Computed values

Crystal  Symmetry  expt.  Theory  Mean atomic volume [Å^3/atom]
strontium pyrotantalate  No. 12  Sr2Ta2O7 (Cmc21): volume = 13.84 Å³/atom (diffraction)  MACE-MPA-0 (machine-learned potential)  18.3